[PBE] rutile nickel fluoride in P4₂/mnm, biaxially strained by +3% in the (001) plane (remark: doubtful): volume = 12 A^3/atom; vs experimental value: unstrained NiF2 (P42/mnm): volume 11.11 Å³/atom (diffraction)
[PBE] monoclinic ReMoC₂Se₂ in P2/m (remark: doubtful: it includes the strain energy of another functional's geometry): heat of formation = 0.6 eV atom⁻¹
[PBE0@PBE] zinc telluride, biaxially strained by +1.6% in the (001) plane: calculated energy gap = 2.7 eV; vs experimental value: unstrained ZnTe (F-43m): band gap 2.26 eV (298 K)
[PBE+D3(BJ)] trigonal Sn₃HfS₇Se in P3m1, under 1.5 GPa pressure: a = 3.648 Å, c lattice constant = 22.63 Å, density = 5.336 g/cm³, average nearest-neighbour interatomic distance = 2.574 Å, minimum first-shell coordination distance d_min of Sn = 2.571 Å, maximum first-shell Sn–neighbour separation r_max = 2.671 Å
[LDA] hexagonal neodymium iridium boride (NdIr₃B₂) in P6/mmm, +2.4% [112̄0] uniaxial strain, lateral dimensions fixed: near-Fermi-level density of states (DOS, window half-width ≈ 0.2 eV) = 1.959 states/eV per atom, spin polarisation near the Fermi level = 91.81 %, largest atomic spin magnetic moment = 3.282 Bohr magnetons
[WC] monoclinic BAl₂As₂Sb in Cm (remark: doubtful: it includes the strain energy of another functional's geometry): heat of formation = 0.0 eV atom⁻¹
[PBEsol] tetragonal calcium iron phosphide (CaFe₂P₂) in I4/mmm: heat of formation = -1.0 eV atom⁻¹
[HSE06] trigonal Sn₃Ge₄Si₅ in P3m1, biaxially strained by -1% in the (0001) plane: calculated energy gap = 0.0 eV